Calculated properties

Task: estimate the DFT (PBEsol) result for FeNaO2 in C2/m, no. 12 (remark: doubtful).
Answer: b lattice parameter 2.951 Å, average nearest-neighbour interatomic distance 2.090 Å, minimum first-shell distance around O 2.002 Å and d_max from O to its first coordination shell 2.095 Å

Task: estimate the PET-OMAD-S (machine-learned potential) result for AlInY2N4 in P2/m, no. 10.
Answer: E_form -1.11 eV atom⁻¹

Task: estimate the PET-OMAD-S (machine-learned potential) result for Ga4I7 in R-3m.
Answer: lowest Γ-point phonon frequency excluding acoustic modes (imaginary reported as negative) -32.22 1/cm

Q: What does GW (G0W0 from PBE) give for Na3AsS4 in I-43m, no. 217?
A: The calculated band-gap energy is 3.11 eV.

Task: estimate the DFT (PBE) result for ZrOS in P213 (+0.75% uniaxial strain along [111]).
Answer: average volume per atom 15.9 Å3/atom
Experiment gives unstrained ZrOS (P213) a volume of 15.40 Å³/atom (diffraction).

Q: What does RPBE give for NiRu in P4/mmm (remark: doubtful: it includes the strain energy of another functional's geometry)?
A: The E_form is 0.16 eV atom⁻¹.

Q: What does DFT (PBE) give for GaCr2AuO4 in C2/m, no. 12 (remark: not the ground state)?
A: The density is 7.472 g/cc, the average nearest-neighbour interatomic distance is 2.025 Å, the unit cell dimension a is 12.76 Å, the b lattice parameter is 2.984 Å, the c-axis lattice parameter is 5.122 Å and the β angle of the conventional unit cell is 97.83 degrees.

Q: What does DFT (PBE) give for RuTa2N3 in P-6, no. 174?
A: The calculated band-gap energy is 0.00 eV.

Task: estimate the GFN1-xTB (tight binding) result for zinc-blende AlP (+0.5% equibiaxial strain in (110)).
Answer: ΔE vs. the undeformed cell 0.472 meV atom⁻¹ and mean biaxial stress (tension positive) 0.671 GPa

Q: What does DFT-LDA give for LuAlO3 in R3c?
A: The me* is 0.40 mₑ.

Task: estimate the Stillinger-Weber (force field) result for Zn3SeTe2 in P3m1, no. 156.
Answer: elastic stiffness constant C44 25.22 GPa, Hill-averaged Poisson ratio 0.321, polycrystalline P-wave velocity 4.396 km/s, aggregate shear-wave velocity VS 2.259 km/s and elastic-constant Debye temperature TD 252.7 K

Task: estimate the DFT (PBE) result for Ti2ScYO7 in C2, no. 5.
Answer: hole effective mass (harmonic mean over directions) 1.670 mₑ